Calculated properties

Q: What does r²SCAN+rVV10 give for K2MgHfSe4 (P2/c, monoclinic)?
A: The calculated band gap is 2.03 eV.

Task: estimate the PBE result for D03 TaW3.
Answer: calculated band gap 0.00 eV

Q: What does HSE06 give for ZnNi3O4 (Pm-3m, cubic)?
A: The calculated band gap is 3.70 eV.

Task: estimate the r2SCAN result for GdZn3P3 (P63/mmc, hexagonal).
Answer: calculated band gap 0.43 eV

Q: What does HSE06 give for SrCuSeF (P4/nmm, tetragonal)?
A: The calculated band gap is 2.58 eV.
When SrCuSeF (P4/nmm) is measured, the optical gap is 2.8 eV (at an unstated temperature, by optical transmission, on a film).

Q: What does r2SCAN give for TiGe2O6 (Pnnm, orthorhombic)?
A: The calculated band gap is 1.83 eV.

Q: What does r²SCAN+U give for RbFe2F7 (Cm)?
A: The calculated band gap is 0.00 eV.

Task: estimate the r2SCAN result for Na2FeO3 (C2/m).
Answer: calculated band gap 0.54 eV

Task: estimate the PBE result for Na3AgS2 (Ibam, orthorhombic).
Answer: calculated band gap 2.19 eV

Task: estimate the r²SCAN+U+rVV10 result for LiMnO2 (I41/amd).
Answer: calculated band gap 0.00 eV

Task: estimate the r²SCAN+rVV10 result for TiNi2P2 (P-3m1, trigonal).
Answer: calculated band gap 0.00 eV

Task: estimate the r²SCAN+rVV10 result for ScInTe3 (Fddd, orthorhombic).
Answer: calculated band gap 0.31 eV

Q: What does r2SCAN give for Tl3Ge2F11 (Immm, orthorhombic)?
A: The calculated band gap is 5.49 eV.

Q: What does HSE06 give for BaZnAsF (P4/nmm, tetragonal)?
A: The calculated band gap is 1.01 eV.

Q: What does r²SCAN+rVV10 give for Ba3N (P63/mcm)?
A: The calculated band gap is 0.00 eV.
In the lab, Ba3N (P63/mcm) shows a band gap of 0 eV (metallic, no gap).

Q: What does r²SCAN+rVV10 give for NbNCl (P21/m, monoclinic)?
A: The calculated band gap is 0.00 eV.

Q: What does HSE06 give for Cs3TaSe4 (Pnma, orthorhombic)?
A: The calculated band gap is 3.33 eV.

Q: What does HSE06 give for Mg2SiS4 (Fd-3m, cubic)?
A: The calculated band gap is 2.23 eV.

Task: estimate the r²SCAN+rVV10 result for lead fluoroiodide (R-3m, rhombohedral).
Answer: calculated band gap 2.68 eV

Task: estimate the HSE06 with spin-orbit coupling result for Cs2K3AgAs2 (C2221, orthorhombic).
Answer: calculated band gap 0.94 eV

Task: estimate the HSE06 result for CaPrAlO4 (I4mm, tetragonal) (remark: 4f levels left out).
Answer: calculated band gap 4.54 eV

Q: What does r²SCAN+D4 give for (CH3OCl)(HCl) (P21)?
A: The calculated band gap is 6.44 eV.

Q: What does r2SCAN give for Li5CuO3 (C2/m, monoclinic)?
A: The calculated band gap is 2.26 eV.

Q: What does r2SCAN give for LuVB4 (P6/mmm, hexagonal)?
A: The calculated band gap is 0.00 eV.

Task: estimate the r2SCAN result for ThB2O5 (P21/m, monoclinic).
Answer: calculated band gap 5.02 eV

Q: What does HSE06 give for BaPb2Cl6 (P-6, hexagonal)?
A: The calculated band gap is 4.66 eV.

Q: What does r²SCAN+U+rVV10 give for Ba2MnNbO6 (I4/mmm, tetragonal)?
A: The calculated band gap is 0.94 eV.

Task: estimate the DD-r²SCANH result for SiPO3N (R3, rhombohedral).
Answer: calculated band gap 9.46 eV

Q: What does r2SCAN give for AuSnF8 (C2/c, monoclinic)?
A: The calculated band gap is 1.11 eV.

Task: estimate the r²SCAN+D4 result for phosphorus pentabromide (P-43m, cubic).
Answer: calculated band gap 2.13 eV

Q: What does HSE06 give for cubic rubidium cadmium trifluoride (Pm-3m, cubic)?
A: The calculated band gap is 5.21 eV.

Q: What does r²SCAN+rVV10 give for Tl2Hg3S4 (P3m1, trigonal)?
A: The calculated band gap is 0.33 eV.
As measured, Tl2Hg3S4 (C2/c) has an optical gap of 2.05 eV (at an unstated temperature).